{"formula": "RbKCl2F12", "sg": "R-3", "case": "+2% biaxial strain in the (11-20) plane", "xc": "r2SCAN", "cell volume per atom [A^3/atom]": 14.8}
{"formula": "VCo2Pt", "sg": "P4/mmm", "xc": "SevenNet-0 (machine-learned potential)", "cell volume per atom [A^3/atom]": 12.3}
{"formula": "Ni2BrCl3", "sg": "P-1", "case": "P-1 order with 43% unlike pairs", "xc": "r2SCAN+rVV10", "cell volume per atom [A^3/atom]": 21.1}
{"formula": "PbZnSnS3", "sg": "P3m1", "xc": "PBEsol", "cell volume per atom [A^3/atom]": 21.7}
{"formula": "RbYO2", "sg": "R-3m", "xc": "PBEsol", "cell volume per atom [A^3/atom]": 16.7}
{"formula": "In4Ga3P3As4", "sg": "R3m", "case": "at 6 GPa", "xc": "PET-OMat-S (machine-learned potential)", "cell volume per atom [A^3/atom]": 23.6}
{"formula": "Ge8SiC7", "sg": "P3m1", "case": "at 2 GPa", "xc": "rev-vdW-DF2", "cell volume per atom [A^3/atom]": 13.3}
{"formula": "Hf4ScGaN2", "sg": "P-6m2", "xc": "r2SCAN", "cell volume per atom [A^3/atom]": 16.4}
{"formula": "Sc2H2FBr3", "sg": "P3m1", "xc": "PET-MAD-S 1.6+D3(BJ) (machine-learned potential)", "cell volume per atom [A^3/atom]": 16.7}
{"formula": "BaVMnP2", "sg": "I-4m2", "xc": "r2SCAN", "remark": "doubtful", "cell volume per atom [A^3/atom]": 20.8}
{"formula": "TiSb4", "sg": "Ibam", "xc": "rVV10", "cell volume per atom [A^3/atom]": 26.7}
{"formula": "SbAlPAs", "sg": "Cm", "xc": "r2SCAN", "cell volume per atom [A^3/atom]": 24.3}
{"formula": "CoFe2Zn", "sg": "P4mm", "xc": "PBEsol", "cell volume per atom [A^3/atom]": 11.4}
{"formula": "γ-GeTe", "case": "at 2 GPa", "xc": "r2SCAN+rVV10", "cell volume per atom [A^3/atom]": 25.3, "lab value": "GeTe (Fm-3m) at ambient pressure: volume 26.81 Å³/atom (diffraction)"}
{"formula": "Ge2STe", "sg": "I-42d", "xc": "r2SCAN", "cell volume per atom [A^3/atom]": 25.8}
{"formula": "KTlAu2I4", "sg": "I222", "case": "-3.6% biaxial strain in the (010) plane", "xc": "HSE06", "cell volume per atom [A^3/atom]": 40.2}